[r2SCAN+rVV10] LaAuZnAs2 (space group Cm): bulk modulus = 83 GPa
[r2SCAN] CuIn5S8 (space group P-42m): bulk modulus = 36 GPa
[HSE06] InAl3As4 (space group P-43m): theoretical least direct gap = 2.18 eV, theoretical band gap with spin-orbit coupling = 2.06 eV, density = 4.26 g/cm³, energy above competing phases = 12 meV/atom
[r2SCANh] NaCu11(PO4)4 (space group Cm): density = 4.89 g/cm³, energy above competing phases = 102 meV/atom
[r2SCAN+rVV10] Ag2ZnSiSe4 (space group #7), elements: metals: energy of the cheapest swap of two unlike atoms = 0.43 eV
[r2SCANh] ordered Zr0.125Ti0.875O2 (space group #71): theoretical band gap = 3.18 eV
[RPBE] ThSi2-type yttrium disilicide(001) surface, slab: large: adsorption energy of H by RPBE = -0.18 eV
[r2SCAN+rVV10] InRe4C14O14I3 (space group #15): volume = 18.2 Å³/atom; vs experiment: volume 19.34 Å³/atom (diffraction)